Calculated properties

When magnesium germanium nitride (MgGeN₂) (space group R3̄m) is calculated with MACE-MPA-0+D3(BJ) (machine-learned potential), the elastic constant C44 is 110.2 GPa, the Poisson's ratio (Hill average) is 0.229, the longitudinal speed of sound in a polycrystal is 8.243 km/s, the transverse speed of sound in a polycrystal is 4.886 km/s and the elastic Debye temperature is 757.9 K.

When thallium manganese trifluoride (TlMnF₃) (space group Pm3̄m) is calculated with PBEsol0 (remark: not the ground state), the magnetic moment is 1.00 μB per atom.

We ran PBE on Zr₂CoNaCl₁₁ (space group C2/m) and found that its mean distance from the Cl site to its first shell of neighbours is 2.648 Å.

We ran PBEsol on TiCdO₂Te (space group P4/mmm) and found that its volume is 17.2 Å³ per atom.

We ran PBE on Ti₂CN (space group C2/m) and found that its volume is 9.9 Å³ per atom.

When MoVCrO₇ (space group P1̄) is calculated with PBE+U, the volume is 14.8 Å³ per atom. As measured, it has a volume of 13.91 Å³/atom (153 K, diffraction).

When BaAl4 (space group I4/mmm) (+1.5% biaxial strain in the (001) plane) is calculated with PET-MAD-S 1.6 (machine-learned potential) (remark: without LO-TO splitting), the highest zone-center phonon is 313 cm⁻¹.

When ilmenite-type manganese metagermanate (at 20 gigapascals) is calculated with LDA (remark: doubtful), the hole mass (harmonic mean over directions) is 2.443 m_e.

When B2NP (space group R3m) (-1.5% biaxial strain in the (0001) plane) is calculated with PBE, the lattice constant a is 2.871 Å, the lattice constant c is 14.52 Å, the density is 3.202 g/cm³, the mean distance to the nearest neighbour is 1.683 Å, the shortest distance from P to its first shell of neighbours is 1.839 Å and the longest distance from P to its first shell of neighbours is 1.970 Å.

When Ga2AlN3 (space group P3m1) (-1.5% uniaxial strain along [11-20]) is calculated with PW91, the electron effective mass is 0.20 electron masses.

When CrPO₅ (space group P4/n) is calculated with r2SCAN, the electron effective mass is 2.82 electron masses.

We ran PBEsol on Re₇W (space group Pmmm) and found that its volume is 14.8 Å³ per atom.

We ran PBEsol on NiPtGeSi (space group Pm) (under biaxial strain of +2% in the (100) plane) and found that its longest distance from Ge to its first shell of neighbours is 2.902 Å and its strain normal to the (100) plane is -1.763 %.

When TaNbN2 (space group P-6m2) is calculated with r2SCAN (remark: doubtful), the density of states within about 0.2 eV of the Fermi level is 0.044 states/eV per atom.

We ran MACE-MPA-0 (machine-learned potential) on Cd2Sn2GeO8 (space group C2/m) and found that its volume is 14.3 Å³ per atom.

We ran PBEsol on ordered Hf₀.₂₅Ti₀.₇₅Si (space group Pmmm) (uniaxial [010] strain of +2%) and found that its density of states within about 0.2 eV of the Fermi level is 0.578 states/eV per atom, its energy relative to the unstrained cell is 1.552 meV/atom and its uniaxial stress, positive in tension is 1.559 GPa.

When TiZrNbO₆ (space group P3m1) is calculated with PBE, the volume is 10.4 Å³ per atom.

We ran PBE on NbTaLiAgO₆ (space group R3) (keeping the NaLiTaNbO₆ lattice) and found that its electron effective mass is 1.79 electron masses.

When alpha-cristobalite silicon dioxide (uniaxial [100] strain of +2.4%) is calculated with PET-MAD-S 1.6+D3(BJ) (machine-learned potential), the energy relative to the unstrained cell is 1.523 meV/atom and the uniaxial stress, positive in tension is 1.441 GPa.

We ran MACE-MPA-0 (machine-learned potential) on MoZr₃N₂ (space group Imm2) and found that its shear modulus (Hill average) is 71.58 GPa, its Young's modulus (Hill average) is 188.6 GPa, its Poisson's ratio (Hill average) is 0.318, its longitudinal speed of sound in a polycrystal is 6.095 km/s, its transverse speed of sound in a polycrystal is 3.151 km/s and its elastic Debye temperature is 423.4 K.

When Ti3TaSi4 (space group Pmmm) (-3.6% uniaxial strain along [001]) is calculated with SCAN, the calculated band gap is 0.00 eV.

When AlGa₂Lu₂N₅ (space group I4mm) is calculated with PBE, the volume is 11.3 Å³ per atom.

When Au₃Co₃Fe₂ (space group Pmmm) (at 4 gigapascals) is calculated with PBE, the magnetic moment is 1.37 μB per atom.

We ran SevenNet-l3i5 (machine-learned potential) on Al₂Pd₉Ge (space group P3̄m1) (remark: without LO-TO splitting) and found that its highest zone-center phonon is 237 cm⁻¹.

When MgCd3Zn2O6 (space group Cm) is calculated with r2SCAN (remark: doubtful: it includes the strain energy of another functional's geometry), the formation energy is -1.60 eV per atom.

When lithium indate (LiInO₂) (space group P4₁2₁2) is calculated with HSE06@PBE, the calculated band gap is 3.20 eV. As measured, LiInO2 (tetragonal, I41/amd) has a band gap of 4.0 eV (powder, UV-vis diffuse reflectance).

When LiInO (space group P4/mmm) is calculated with PBEsol, the density of states within about 0.2 eV of the Fermi level is 0.154 states/eV per atom.

We ran PBEsol on hafnium germanate (HfGeO₄) (space group I4₁/a) (+2.25% [100]/[001] shear strain) and found that its energy relative to the unstrained cell is 1.317 meV/atom and its shear stress is 1.824 GPa.

When α-lead monoxide (space group P4/nmm) (-1.5% (001) biaxial strain, out-of-plane dimension fixed) is calculated with PBE+D3(BJ), the lowest optical phonon at the zone centre (negative if imaginary) is 83.41 cm⁻¹.

When AuZn (space group P63/mmc) is calculated with PBEsol (remark: without LO-TO splitting), the highest zone-center phonon is 187 cm⁻¹.

When ordered InP₀.₃₇₅As₀.₆₂₅ (space group Pm) (Pm atomic arrangement with 54% mixed pairs) is calculated with r2SCAN, the volume is 27.4 Å³ per atom.

We ran HSE06@PBE on tantalum(V) oxide (Ta₂O₅) (space group Cmmm) and found that its calculated smallest direct gap is 4.535 eV. In experiments on Ta2O5 (Amm2), the band gap is 4.0 eV (powder, diffuse reflectance).